When NiPtF6 (R-3) is measured, the density is 6.35 g/cm³ (LiSbF6 type, powder) and c = 13.756 Å (single crystal, X-ray diffraction). At the r2SCAN level, rhombohedral NiPtF6 in R-3 shows a ρ of 6.423 g/cm^3, a mean NN distance of 1.955 Å, a c of 13.64 Å, a mean nearest-neighbour (NN) distance of platinum for a coordination number of 6 of 1.951 Å and a mean nearest-neighbour (NN) distance of nickel for a coordination number of 6 of 1.982 Å.
At the PBEsol level, rhombohedral CsIrSe2 in R3m shows an E_f of -0.62 eV atom⁻¹.
At the r2SCANh level, tetragonal KNa2BP2 in I4/mmm shows a computed VBM–CBM gap of 2.64 eV.
At the AM05 level, hexagonal SrAu2Al3 in P6/mmm shows an atomic volume of 19.6 Å³/atom.